Calculated properties

rock-salt ScS (Fm-3m); RPBE; density of states within about 0.2 eV of the Fermi level 0.568 states/eV per atom; mean Fermi velocity 6.901 10⁵ m/s; Drude plasma energy (mean over directions) 6.359 eV; resistivity times mean free path, ρλ (mean over directions) 8.898 10⁻¹⁶ Ω m²
MgYGe (No. 194); r2SCAN; density of states within about 0.2 eV of the Fermi level 0.461 states/eV per atom
rhombohedral Sb (No. 166); LDA (remark: doubtful); density of states within about 0.2 eV of the Fermi level 0.066 states/eV per atom
ScPd2Al (Fm-3m), on the lattice of ScPd2Sn; LDA; density of states within about 0.2 eV of the Fermi level 0.499 states/eV per atom; mean Fermi velocity 6.263 10⁵ m/s
δ-HfN, +1% uniaxial deformation along [001]; r2SCAN; density of states within about 0.2 eV of the Fermi level 0.300 states/eV per atom; mean Fermi velocity 11.00 10⁵ m/s; Drude plasma energy (mean over directions) 9.294 eV; Drude plasma energy (in the basal plane) 9.345 eV; Drude plasma energy (along c) 9.190 eV; resistivity times mean free path, ρλ (mean over directions) 6.589 10⁻¹⁶ Ω m²; vs experiment: HfN (Fm-3m): plasma energy = 7.3 eV (film, 295 K, Drude-Lorentz fit to published optical spectra), plasma energy = 8.01 eV (film, 295 K, Drude-Lorentz fit to published optical spectra)
IrMo3 (No. 187); r2SCAN; density of states within about 0.2 eV of the Fermi level 0.931 states/eV per atom; mean Fermi velocity 4.298 10⁵ m/s; Drude plasma energy (mean over directions) 6.351 eV; Drude plasma energy (in the basal plane) 6.895 eV; Drude plasma energy (along c) 5.092 eV; resistivity times mean free path, ρλ (mean over directions) 6.663 10⁻¹⁶ Ω m²
ordered Ta0.5Nb0.5C (No. 166); LDA; density of states within about 0.2 eV of the Fermi level 0.332 states/eV per atom; mean Fermi velocity 7.737 10⁵ m/s
bcc W, (111) biaxial strain, ε = +1%; PBEsol; density of states within about 0.2 eV of the Fermi level 0.455 states/eV per atom; mean Fermi velocity 8.066 10⁵ m/s; Drude plasma energy (mean over directions) 7.660 eV; Drude plasma energy (in the basal plane) 7.615 eV; Drude plasma energy (along c) 7.749 eV; resistivity times mean free path, ρλ (mean over directions) 8.205 10⁻¹⁶ Ω m²; vs experiment: W (Im-3m): product of resistivity and mean free path = 10.1 10⁻¹⁶ Ω m² (film, by Fuchs' model, Fuchs-Sondheimer fit of resistivity against thickness); unstrained W (Im-3m): plasma energy = 6.4 eV, plasma energy = 7 eV (infrared surface-wave interferometry), plasma energy = 6.41 eV (Drude fit by eye to infrared optical constants)
SnCuAg (No. 216); PBE; density of states within about 0.2 eV of the Fermi level 0.368 states/eV per atom; mean Fermi velocity 11.27 10⁵ m/s
SnTiY (No. 129), at the lattice parameters of YTiGe; PBEsol; density of states within about 0.2 eV of the Fermi level 1.083 states/eV per atom; Drude plasma energy (mean over directions) 3.007 eV; Drude plasma energy (in the basal plane) 3.457 eV; Drude plasma energy (along c) 1.795 eV; resistivity times mean free path, ρλ (mean over directions) 14.98 10⁻¹⁶ Ω m²; resistivity times mean free path, ρλ (in the basal plane) 11.35 10⁻¹⁶ Ω m²
TiWN (No. 31); PBE; density of states within about 0.2 eV of the Fermi level 0.491 states/eV per atom
α-WC, +1.2% uniaxial deformation along [0001]; PBEsol; density of states within about 0.2 eV of the Fermi level 0.140 states/eV per atom; Drude plasma energy (mean over directions) 3.179 eV; Drude plasma energy (in the basal plane) 3.065 eV; Drude plasma energy (along c) 3.395 eV; resistivity times mean free path, ρλ (mean over directions) 27.29 10⁻¹⁶ Ω m²; resistivity times mean free path, ρλ (in the basal plane) 28.03 10⁻¹⁶ Ω m²
Lu (P63/mmc); PBE; density of states within about 0.2 eV of the Fermi level 1.732 states/eV per atom; mean Fermi velocity 2.895 10⁵ m/s
Be (No. 194), (10-10) biaxial strain, ε = -0.75%; PBE; density of states within about 0.2 eV of the Fermi level 0.060 states/eV per atom; Drude plasma energy (mean over directions) 5.736 eV; resistivity times mean free path, ρλ (mean over directions) 18.96 10⁻¹⁶ Ω m²; energy relative to the unstrained cell 1.030 meV/atom; mean in-plane stress, positive in tension -2.618 GPa
PbAu3 (No. 221); PBEsol+SOC; density of states within about 0.2 eV of the Fermi level 0.342 states/eV per atom; mean Fermi velocity 7.980 10⁵ m/s
AlBNSb (R3m); PBEsol; density of states within about 0.2 eV of the Fermi level 0.154 states/eV per atom; mean Fermi velocity 5.287 10⁵ m/s; shear modulus (Hill average) 58.32 GPa; Young's modulus (Hill average) 149.8 GPa; elastic constant C11 215.7 GPa; elastic constant C12 66.94 GPa
Zn2Nb (No. 227), at the lattice parameters of ZrZn2; r2SCAN; density of states within about 0.2 eV of the Fermi level 0.451 states/eV per atom
In2Au (No. 225), P = 4 GPa; PBE; density of states within about 0.2 eV of the Fermi level 0.349 states/eV per atom; mean Fermi velocity 11.34 10⁵ m/s; shear modulus (Hill average) 21.27 GPa; Young's modulus (Hill average) 58.42 GPa; elastic constant C11 101.1 GPa; elastic constant C12 64.84 GPa
Al4La (No. 139), at the lattice parameters of SrAl4; PBE; density of states within about 0.2 eV of the Fermi level 0.529 states/eV per atom
SnAgPd2 (No. 187); PBE; density of states within about 0.2 eV of the Fermi level 0.355 states/eV per atom; mean Fermi velocity 6.768 10⁵ m/s
B2 InRh; r2SCAN; density of states within about 0.2 eV of the Fermi level 0.522 states/eV per atom; mean Fermi velocity 4.046 10⁵ m/s; Drude plasma energy (mean over directions) 5.057 eV; resistivity times mean free path, ρλ (mean over directions) 13.17 10⁻¹⁶ Ω m²
hexagonal close-packed Tc; PW91; density of states within about 0.2 eV of the Fermi level 1.085 states/eV per atom; mean Fermi velocity 5.054 10⁵ m/s; Drude plasma energy (mean over directions) 8.013 eV; Drude plasma energy (in the basal plane) 7.432 eV; Drude plasma energy (along c) 9.063 eV; resistivity times mean free path, ρλ (mean over directions) 4.936 10⁻¹⁶ Ω m²
CuW3 (No. 221); r2SCAN; density of states within about 0.2 eV of the Fermi level 0.483 states/eV per atom; mean Fermi velocity 6.729 10⁵ m/s; Drude plasma energy (mean over directions) 6.518 eV; resistivity times mean free path, ρλ (mean over directions) 8.618 10⁻¹⁶ Ω m²
D022 TaAl3 (I4/mmm); PBEsol; density of states within about 0.2 eV of the Fermi level 0.157 states/eV per atom; mean Fermi velocity 3.502 10⁵ m/s; Drude plasma energy (mean over directions) 1.979 eV; Drude plasma energy (in the basal plane) 1.939 eV; Drude plasma energy (along c) 2.059 eV; resistivity times mean free path, ρλ (mean over directions) 49.52 10⁻¹⁶ Ω m²
WSiN2 (No. 156); optB86b-vdW; density of states within about 0.2 eV of the Fermi level 0.088 states/eV per atom
CsCl-type CdCa; PBEsol; density of states within about 0.2 eV of the Fermi level 0.640 states/eV per atom; mean Fermi velocity 7.046 10⁵ m/s; shear modulus (Hill average) 20.70 GPa; Young's modulus (Hill average) 52.09 GPa; elastic constant C11 49.73 GPa; elastic constant C12 28.95 GPa
CoNiSn2 (P4/mmm); LDA; density of states within about 0.2 eV of the Fermi level 0.641 states/eV per atom; mean Fermi velocity 3.851 10⁵ m/s
beta1-AlCu3; LDA; density of states within about 0.2 eV of the Fermi level 0.267 states/eV per atom; mean Fermi velocity 11.79 10⁵ m/s
AgRu3 (No. 123); r2SCAN+SOC; density of states within about 0.2 eV of the Fermi level 1.220 states/eV per atom
Nb2VHfN4 (No. 187); PBE; density of states within about 0.2 eV of the Fermi level 0.268 states/eV per atom
In (No. 139), +2.4% uniaxial deformation along [100], cell otherwise fixed; PBEsol; density of states within about 0.2 eV of the Fermi level 0.452 states/eV per atom; mean Fermi velocity 14.78 10⁵ m/s; Drude plasma energy (mean over directions) 10.56 eV; resistivity times mean free path, ρλ (mean over directions) 7.004 10⁻¹⁶ Ω m²; uniaxial stress, positive in tension 1.025 GPa; vs experiment: unstrained In (I4/mmm): plasma energy = 10.9 eV (unrestricted Drude plus two-Lorentz fit)
famatinite Cu3SbS4 (No. 121); r2SCAN; density of states within about 0.2 eV of the Fermi level 0.145 states/eV per atom